Calculated properties

Y2Sc2O in P4/mmm, at 8 GPa / r2SCAN-L / volume 19.7 Å³/atom
YGaSnSi in P4/mmm / r2SCAN+D3(BJ)-ATM / volume 20.8 Å³/atom
HfTiO4 in Cmmm / WC / volume 11.5 Å³/atom
Al3Cr4Nb in P4/mmm, tetragonal / DFT (PBEsol) / volume 13.9 Å³/atom
Mn2GdSi2 in I4/mmm, tetragonal, ε_biax = +1.6% in the (001) plane / optPBE-vdW / volume 16.3 Å³/atom
InTlF2 in Amm2, orthorhombic / hybrid DFT (HSE06) / volume 23.1 Å³/atom
B1 cadmium(II) oxide, ε_biax = -1% in the (110) plane / PET-MAD-S 1.6 (machine-learned potential) / volume 12.9 Å³/atom [measured: unstrained CdO (Fm-3m): volume = 12.95 Å³/atom (diffraction)]
In6N4PAs in P3m1 / DFT (PBEsol) / volume 18.8 Å³/atom
ZnMg3SeS2Te in Pmm2, orthorhombic, 57% unlike-species pairs, Pmm2 ordering / hybrid DFT (HSE06) / volume 25.1 Å³/atom
GaAlAu4 in Pmc21, orthorhombic / SevenNet-0 (machine-learned potential) / volume 17.5 Å³/atom
HfCe2O6 in P-3m1, trigonal / SevenNet-0+D3(BJ) (machine-learned potential) / volume 12.4 Å³/atom
Pb5SSe4 in Immm / SevenNet-0 (machine-learned potential) / volume 29.5 Å³/atom
Cr2Sr3O8 in R-3m, rhombohedral, ε_[0001] = +1.5%, uniaxial / MACE-MPA-0 (machine-learned potential) / volume 14.6 Å³/atom [measured: unstrained Cr2Sr3O8 (R-3m): volume = 13.89 Å³/atom (diffraction)]
Pt2Cu3Fe4 in Imm2, orthorhombic / EAM (force field) (remark: doubtful: it relaxed to a cell whose proportions differ from the given one's by over 8%) / volume 11.9 Å³/atom
GaAl5N5As in P1, triclinic / DFT (PBEsol) / volume 12.2 Å³/atom
MoNbB2 in Amm2, orthorhombic / DFT (r2SCAN) / volume 10.8 Å³/atom
Cu2La2O5 in Pbam, orthorhombic / MACE-MPA-0 (machine-learned potential) / volume 12.6 Å³/atom [measured: volume = 12.53 Å³/atom (diffraction)]
CdNi4Ca4 in C2/m, monoclinic / DFT (r2SCAN) / volume 21.0 Å³/atom
Mo2TaHfO8 in C2/m, monoclinic / DFT (r2SCAN) / volume 11.9 Å³/atom
MgK2Cl2I2 in I4/mmm, tetragonal, 1 GPa / hybrid DFT (HSE06) / volume 31.0 Å³/atom
MoNb in R-3m, rhombohedral / DFT (LDA) / volume 16.5 Å³/atom
VMo3S7Se in Cm, -3% uniaxial strain along [001] / r2SCAN+D3(BJ) / volume 17.6 Å³/atom
TaSr6O8 in Fm-3m, cubic / SevenNet-l3i5 (machine-learned potential) / volume 18.0 Å³/atom
Co2PtNi in P4/mmm, -2.4% biaxial strain in the (001) plane / DFT (PBEsol) / volume 11.4 Å³/atom